Computed values

Within HSE, HfCu<sub>2</sub> (#191) (ε<sub>biax</sub> = +0.75% in the (0001) plane) (remark: without LO-TO splitting) is found to have a highest optical phonon frequency at Γ of 217 cm^-1.

LaGa3 (Pmmn) was studied in GGA-PBEsol, where its incompressibility equals 71 GPa.

Within r²SCAN, LaMnSbO<sub>6</sub> (#149) (ε<sub>biax</sub> = -3% in the (10-10) plane) is found to have a maximum site-projected spin moment of 2.618 μ_B, a strain energy E<sub>s</sub> of 17.71 meV/atom and an average of the two in-plane principal stresses (tension taken as positive) of -7.252 GPa.

BaMgS<sub>2</sub>O<sub>8</sub> (#148) was studied in SevenNet-0+D3(BJ) (machine-learned potential), where its Hill-averaged shear modulus G<sub>H</sub> equals 34.95 GPa, its isotropic Young's modulus in the Voigt–Reuss–Hill (VRH) scheme equals 86.74 GPa, its elastic modulus C<sub>11</sub> equals 114.9 GPa, its elastic modulus C<sub>12</sub> equals 31.96 GPa, its elastic modulus C<sub>13</sub> equals 37.84 GPa and its elastic modulus C<sub>33</sub> equals 68.98 GPa.

Ba<sub>2</sub>P (#139) was studied in HSE (remark: without LO-TO splitting), where its highest optical phonon frequency at Γ equals 221 cm^-1.

Measurements on BaZrO3 (Pm-3m) find a volume of 14.73 Å³/atom (diffraction). Within rigid-ion Morse (force field), BaZrO<sub>3</sub> (#148) is found to have an average volume per atom of 17 Å^3/atom.

Within r²SCAN, Rb2AgF3 (Immm) is found to have an average volume per atom of 19 Å^3/atom.

CaCuGeSi<sub>2</sub> (#107) was studied in r²SCAN, where its out-of-plane (c-axis) ρλ product equals 61.86 10⁻¹⁶ Ω m².

CsRb<sub>2</sub>NbSe<sub>3</sub>Te (#8) (uniaxially strained by +3% along [010]) was studied in r²SCAN, where its average volume per atom equals 40 Å^3/atom.

As measured, As2CuO4 (tetragonal trippkeite (schafarzikite type), P42/mbc) has a saturation moment per atom of 0.15 μB (1.85 K, SQUID magnetization). As<sub>2</sub>CuO<sub>4</sub> (#130) was studied in mBEEF (remark: not the ground state), where its total magnetic moment per atom equals 0.1 μ_B/atom.

VCo (Pm-3m) was studied in HSE, where its theoretical bandgap energy equals 0.0 eV.

CIn4Cl6O (R3m) was studied in HSE06+D3(BJ), where its average volume per atom equals 30 Å^3/atom.

Measurements on unstrained BeO (P42/mnm) find a volume of 6.97 Å³/atom (diffraction). beta-BeO (ε<sub>biax</sub> = -1.2% in the (001) plane) was studied in GGA-PBEsol, where its average volume per atom equals 7 Å^3/atom.

Ru<sub>3</sub>CuAl<sub>4</sub> (#47) was studied in OFR2, where its formation energy from the elements equals -0.6 eV/atom.

Within r²SCAN, BeCd<sub>5</sub>Te<sub>6</sub> (#146) is found to have an average volume per atom of 33 Å^3/atom.

Within PET-MAD-S 1.6 (machine-learned potential), ScGaAl<sub>2</sub>N<sub>4</sub> (#111) is found to have an incompressibility of 181 GPa.